Mn₂PCl [P4mm] by rev-vdW-DF2 (remark: doubtful) -> density of states within about 0.4 eV of the Fermi level 0.451 states/eV per atom
TiNbCo₆ [P4/mmm], biaxially strained by +1.5% in the (001) plane by PET-OMat-S (machine-learned potential) -> volume 11.9 Å³ per atom
body-centered cubic Ir by PBE -> density of states within about 0.2 eV of the Fermi level 1.723 states/eV per atom, mean Fermi velocity 3.920 10⁵ m/s, spin polarisation near the Fermi level -17.32 %, largest spin moment on one atom 0.480 μB, energy relative to the fcc structure 608.6 meV/atom
W₂CrO₉ [Cmmm] by r2SCAN -> energy of formation -1.90 eV per atom
hexagonal InN, ε_biax = +3% in the (101̄0) plane, all other strains zero by SevenNet-l3i5+D3(BJ) (machine-learned potential) -> lowest optical phonon at the zone centre (negative if imaginary) 84.72 cm⁻¹
HfCoNiSi₂ [Cccm] by PBEsol -> lattice constant a 5.201 Å, lattice constant b 9.628 Å, lattice constant c 5.220 Å, density 8.953 g/cm³, mean distance to the nearest neighbour 2.346 Å
Sr₂SnTiO₆ [Fm3̄m], at 5 gigapascals by PBE -> hole mass (harmonic mean over directions) 1.116 m_e
Nb2O5 [P2/m] by revPBE -> computed band gap 1.77 eV [expt.: band gap 3.1 eV (monoclinic, powder, diffuse reflectance spectroscopy)]
Zr₂Al₃C₄ [P6₃/mmc] by LDA -> density of states within about 0.4 eV of the Fermi level 0.114 states/eV per atom
Cd₂TeS [P4/mmm] by rev-vdW-DF2 -> volume 24.9 Å³ per atom
Mg3Y2As4 [P-43m] by r2SCAN -> mean electron mass 0.43 electron masses
Ti₃W₂VN₆ [Amm2] by PBE -> density of states within about 0.4 eV of the Fermi level 0.425 states/eV per atom
BiCl₃, two-dimensional crystal, uniaxial strain of +0.8% in the sheet plane, transverse to the shortest primitive vector by revPBE -> ionization potential 7.74 eV
Zr3PtSi4 [Pm] by PBEsol -> mean distance from the Pt site to its 7 nearest neighbours 2.698 Å
AgO₄I [I4̄2m] by vdW-DF-C09 -> bulk modulus 49 GPa
CsSnI₂Br [P4/mmm], biaxially strained by +2.4% in the (001) plane by r2SCAN -> volume 47.6 Å³ per atom
LiAsSe₂ [R3̄m] by PBEsol+D3(BJ) -> energy of formation -0.57 eV per atom
Sn3Si5 [R3m], -1% biaxial strain in the (0001) plane by LDA (remark: doubtful) -> density of states within about 0.2 eV of the Fermi level 0.024 states/eV per atom
K₂PdC₂ [P3̄m1] by PET-OMAD-S (machine-learned potential) -> volume 23.4 Å³ per atom
Fe3Pt4Ni5 [Pmmm] by EAM (force field) (remark: without LO-TO splitting) -> top optical phonon 272 cm⁻¹
MgReS₄ [P2/m] by PET-OMat-S (machine-learned potential) -> energy of formation -0.48 eV per atom
Mn₃Co₃Pt₂ [P4̄m2], uniaxial strain ∥ [001]: +1% by PBEsol -> density of states within about 0.2 eV of the Fermi level 1.528 states/eV per atom, spin polarisation near the Fermi level -2.05 %, largest spin moment on one atom 3.214 μB
As4Se4BrClI2, sheet, +2.25% uniaxial strain along a shortest lattice vector by TPSS (remark: doubtful: the k-points may have missed a band edge, or a crossing of bands) -> electron affinity 4.10 eV
Ga₂AlN₃ [P3m1], at 3 gigapascals by PET-OMat-S (machine-learned potential) -> volume 11.2 Å³ per atom
MnSe2O6 [P21/c] by r²SCANh -> net moment 0.33 μB per atom
HfZrN2 [P4/nmm] by PET-MAD-S 1.6 (machine-learned potential) -> energy of formation -1.95 eV per atom
Sr₂ZrHfO₆ [P4/mmm] by LDA -> energy of formation -3.71 eV per atom
SbO2 [P42/mnm] by PBE -> volume 14.5 Å³ per atom [expt.: SbO2 (Pna21): volume 12.83 Å³/atom (diffraction)]
LiSbO₂ [P4mm] by PBE+D3(BJ) -> lattice constant a 3.797 Å, lattice constant c 3.847 Å, density 4.812 g/cm³, mean distance to the nearest neighbour 1.993 Å
V3Pd20B6 [Fm-3m] by PBE -> largest spin moment on one atom 1.940 μB
L12 PdCu3 [Pm-3m], -1% biaxial strain in the (111) plane by r2SCAN -> density of states within about 0.2 eV of the Fermi level 0.343 states/eV per atom, mean Fermi velocity 6.908 10⁵ m/s, energy relative to the unstrained cell 2.541 meV/atom, mean in-plane stress, positive in tension -3.223 GPa
Cu₄ClI₃ [Cm], at 1 gigapascals by vdW-DF -> volume 28.6 Å³ per atom